{"compound": "Ba2SrCa7Mg2", "space_group": "I4mm", "method": "PET-OMat-S (machine-learned potential)", "remark": "without LO-TO splitting", "highest-frequency Γ mode without LO–TO splitting [cm⁻¹]": 184}
{"compound": "TiMo2SiC4", "space_group": "P3m1", "method": "DFT (r2SCAN)", "remark": "without LO-TO splitting", "highest-frequency Γ mode without LO–TO splitting [cm⁻¹]": 763}
{"compound": "Zn3PI3", "space_group": "Pm", "system": "-3.6% uniaxial strain along [100]", "method": "r2SCAN+D4", "remark": "without LO-TO splitting", "highest-frequency Γ mode without LO–TO splitting [cm⁻¹]": 390}
{"compound": "Cd2Zn3S4Se", "space_group": "Imm2", "method": "Stillinger-Weber (force field)", "remark": "without LO-TO splitting", "highest-frequency Γ mode without LO–TO splitting [cm⁻¹]": 450}
{"compound": "Mo2Ge", "space_group": "P4/nmm", "system": "on the lattice of Ti2Ge", "method": "DFT (r2SCAN)", "remark": "without LO-TO splitting", "highest-frequency Γ mode without LO–TO splitting [cm⁻¹]": 254}
{"compound": "RbCa2TaO5", "space_group": "Immm", "method": "DFT (r2SCAN)", "remark": "without LO-TO splitting", "highest-frequency Γ mode without LO–TO splitting [cm⁻¹]": 737}
{"compound": "Y2SH4", "space_group": "R-3m", "method": "vdW-DF-cx", "remark": "without LO-TO splitting", "highest-frequency Γ mode without LO–TO splitting [cm⁻¹]": 1285}
{"compound": "Cu5Ga", "space_group": "Cmmm", "system": "+2% biaxial strain in the (001) plane, other dimensions held", "method": "hybrid DFT (HSE06)", "remark": "without LO-TO splitting", "highest-frequency Γ mode without LO–TO splitting [cm⁻¹]": 202}
{"compound": "NaRhSSe", "space_group": "R3m", "method": "DFT (PBEsol)", "remark": "without LO-TO splitting", "highest-frequency Γ mode without LO–TO splitting [cm⁻¹]": 297}
{"compound": "Ca2Zn2GeSn", "space_group": "P-6m2", "method": "optB88-vdW", "remark": "without LO-TO splitting", "highest-frequency Γ mode without LO–TO splitting [cm⁻¹]": 222}
{"compound": "HfOsCoGa", "space_group": "F-43m", "method": "hybrid DFT (HSE06)", "remark": "without LO-TO splitting", "highest-frequency Γ mode without LO–TO splitting [cm⁻¹]": 228}
{"compound": "HfRuCuSi2", "space_group": "I-4m2", "system": "+0.75% biaxial strain in the (001) plane", "method": "DFT (r2SCAN)", "remark": "without LO-TO splitting", "highest-frequency Γ mode without LO–TO splitting [cm⁻¹]": 534}
{"compound": "wurtzite AlAs", "space_group": "P63mc", "method": "DFT (r2SCAN)", "remark": "without LO-TO splitting", "highest-frequency Γ mode without LO–TO splitting [cm⁻¹]": 365, "experimental value": "AlAs (zinc blende, F-43m): highest zone-centre phonon 363 cm⁻¹ (Raman)"}
{"compound": "Ga2AlN3", "space_group": "I-4m2", "method": "DFT (r2SCAN)", "remark": "without LO-TO splitting", "highest-frequency Γ mode without LO–TO splitting [cm⁻¹]": 755}
{"compound": "VTaCSe2", "space_group": "P3m1", "system": "+1.5% biaxial strain in the (11-20) plane, other dimensions held", "method": "rVV10", "remark": "without LO-TO splitting", "highest-frequency Γ mode without LO–TO splitting [cm⁻¹]": 551}
{"compound": "LaPtCu4", "space_group": "P-6m2", "method": "hybrid DFT (HSE06)", "remark": "without LO-TO splitting", "highest-frequency Γ mode without LO–TO splitting [cm⁻¹]": 223}
{"compound": "AlP (aluminum monophosphide)", "space_group": "P42/mnm", "system": "+1.5% uniaxial strain along [001]", "method": "DFT (r2SCAN)", "remark": "without LO-TO splitting", "highest-frequency Γ mode without LO–TO splitting [cm⁻¹]": 461}
{"compound": "AgNi5", "space_group": "Pmmm", "system": "on the lattice of AgCu5", "method": "EAM (force field)", "remark": "without LO-TO splitting", "highest-frequency Γ mode without LO–TO splitting [cm⁻¹]": 261}
{"compound": "In7NAs6", "space_group": "R3m", "method": "SevenNet-l3i5 (machine-learned potential)", "remark": "without LO-TO splitting", "highest-frequency Γ mode without LO–TO splitting [cm⁻¹]": 463}
{"compound": "ZrGeO4 (zirconium orthogermanate)", "space_group": "Cmmm", "method": "DFT (PBEsol)", "remark": "without LO-TO splitting", "highest-frequency Γ mode without LO–TO splitting [cm⁻¹]": 781, "experimental value": "ZrGeO4 (I41/a): highest zone-centre phonon 802 cm⁻¹ (powder, Raman spectroscopy)"}
{"compound": "HfMoV4", "space_group": "F-43m", "method": "DFT (r2SCAN)", "remark": "without LO-TO splitting", "highest-frequency Γ mode without LO–TO splitting [cm⁻¹]": 343}
{"compound": "LaAgInGa2", "space_group": "Imm2", "method": "DFT (PBEsol)", "remark": "without LO-TO splitting", "highest-frequency Γ mode without LO–TO splitting [cm⁻¹]": 224}
{"compound": "CsRhTe2", "space_group": "R-3m", "method": "DFT (r2SCAN)", "remark": "without LO-TO splitting", "highest-frequency Γ mode without LO–TO splitting [cm⁻¹]": 191}
{"compound": "CsMgAgSe2", "space_group": "Cmme", "method": "DFT (PBEsol)", "remark": "without LO-TO splitting", "highest-frequency Γ mode without LO–TO splitting [cm⁻¹]": 336}